At the HSE06 hybrid DFT level, O4 Pt1 Ru1 in Cmmm (remark: without LO-TO splitting) shows a highest zone-center phonon of 776 cm⁻¹.
At the PET-MAD-S 1.6 (machine-learned potential) level, Ag7 In1 in Fm-3m (remark: without LO-TO splitting) shows a highest zone-center phonon of 160 cm⁻¹.
At the r2SCAN meta-GGA level, L12 TiPd3 (under biaxial strain of +2% in the (001) plane) (remark: without LO-TO splitting) shows a highest zone-center phonon of 212 cm⁻¹.
At the DFT (PBEsol) level, Ca2 Ge1 P1 Sn2 in P4mm (remark: without LO-TO splitting) shows a highest zone-center phonon of 323 cm⁻¹.
According to r2SCAN meta-GGA, Cd1 Cu2 S2 Se2 Si1 in Fmm2 (remark: without LO-TO splitting) has a highest zone-center phonon of 463 cm⁻¹.
At the PET-OMat-S (machine-learned potential) level, Ir4NiPd3Si4 in I-42m (remark: without LO-TO splitting) shows a highest zone-center phonon of 434 cm⁻¹.
According to DFT (PBEsol), C3 Lu2 N6 in R-3c (remark: without LO-TO splitting) has a highest zone-center phonon of 2245 cm⁻¹. Experiment gives it a highest zone-centre phonon of 2080 cm⁻¹ (infrared).
At the DFT (PBEsol) level, β-molybdenum digermanide in I4/mmm (+1.6% [001] uniaxial strain, lateral dimensions fixed) (remark: without LO-TO splitting) shows a highest zone-center phonon of 256 cm⁻¹.